* Cs2Na2PBr [P4mm, tetragonal], lead at the sodium position, 25% Pb substitution: DFT (r2SCAN) net spin magnetisation per cell 1 μ_B, largest on-site spin moment 0.115 μ_B
* SnGe [P3m1]: PET-MAD-S 1.6 (machine-learned potential) ΔEf 0.09 eV per atom
* IrNiSi2 [Pmc21, orthorhombic]: DFT (r2SCAN) density of electronic states g(E) within roughly 0.2 eV on either side of the Fermi level 0.306 states/eV per atom
* (11-20) SrCaSTe surface [R3m, rhombohedral], 8.8 Å thin film: PW91 computed direct band gap 2.272 eV
* SnSSe [Cm, monoclinic], isolated sheet, 2-layer: PBE+D3(BJ) cleavage energy Ecl 0.36 J/m2
* A15 Nb3Ge: SCAN density of electronic states g(E) within roughly 0.4 eV on either side of the Fermi level 1.003 states/eV per atom
* CuAu-type CuInSe2, tin at the indium position, substituted fraction x = 1/8: DFT (PBE) substitutional energy 0.91 eV
* BeCo [Pm-3m], Al substituting for Be, 1 in 16: DFT (PBEsol) substitutional energy -0.19 eV
* GeSiO4 [Cmmm], (100) surface, 9.2 Å film: PBE0@PBE ionization potential 9.58 eV
* (11-20) Cs2PdC2 surface [P-3m1, trigonal], 11.5 Å thin film: hybrid DFT (HSE06) ionization potential 2.77 eV
* cooperite (PtS), (101) facet, 15.1 Å thin film: hybrid DFT (HSE06) computed band gap 1.38 eV; vs experiment: bulk PtS (P42/mmc): optical gap = 0.8 eV (298 K)
* Ge4SiC [P3m1], Ga substituting for Ge (site 4 of 4), 1 in 16: DFT-LDA (remark: doubtful: it includes the strain energy of another functional's geometry) substitutional energy 0.10 eV
* ordered Mg0.2Zn0.8S [R3m, rhombohedral]: PET-OMat-S (machine-learned potential) ΔEf -0.93 eV per atom
* (110) zinc-blende ZnTe surface, 4.4 Å thin film: PBE+D3(BJ) (remark: doubtful: it includes the strain energy of another functional's geometry) γ_surf 0.39 J/m2; vs experiment: surface energy = 0.56 J/m² ((110) face, fracture energy, fracture experiments)
* Na2InGa3O6, isolated sheet: PW91 (remark: doubtful: it includes the strain energy of another functional's geometry) alloy formation energy referenced to the corresponding InGaO2 and NaGaO2 sheets -101.3 meV atom⁻¹
* ZrTa5C6 [P-3m1], S substituting for C (site 1 of 3), 1 in 24: DFT (r2SCAN) density of electronic states g(E) within roughly 0.4 eV on either side of the Fermi level 0.272 states/eV per atom
* CaAl2Si2 [P-3m1, trigonal]: DFT (PBEsol) a-axis lattice constant 4.133 Å, length of lattice vector c 6.994 Å, mass density 2.410 g cm⁻³, average distance from each atom to its closest neighbor 2.604 Å, minimum atomic pair distance r_min 2.503 Å; vs experiment: a = 4.13, c = 7.145 Å (diffraction)
* AlAs, film with its surfaces parallel to the (110) planes, thickness ≈ 8 Å, P substituted for the outermost As: DFT (PBEsol) ionization potential 5.54 eV
* CoFe [Cmmm], (010) surface, 4.0 Å film: RPBE WF 4.47 eV
* (10-10) Sr2MgH6 surface [P-3m1, trigonal], 9.4 Å thin film: PBE0@PBE electron affinity 0.75 eV
* Ti2NbVSi8 [C222]: PW91 (remark: doubtful: it includes the strain energy of another functional's geometry) enthalpy of mixing ΔH_mix from the F222 end members TiVSi4 and TiNbSi4 2.030 meV atom⁻¹
* HfPt2S6 [P-31m, trigonal], isolated sheet, 2-layer: rVV10 computed direct band gap 1.381 eV
* Cs2HF [R-3m, rhombohedral]: SevenNet-0+D3(BJ) (machine-learned potential) lowest zone-center optical phonon frequency (negative if imaginary) 41.83 cm⁻¹
* (100) YScPb surface [I4/mmm, tetragonal], 6.7 Å thin film: DFT (PBE) γ_surf 1.15 J/m2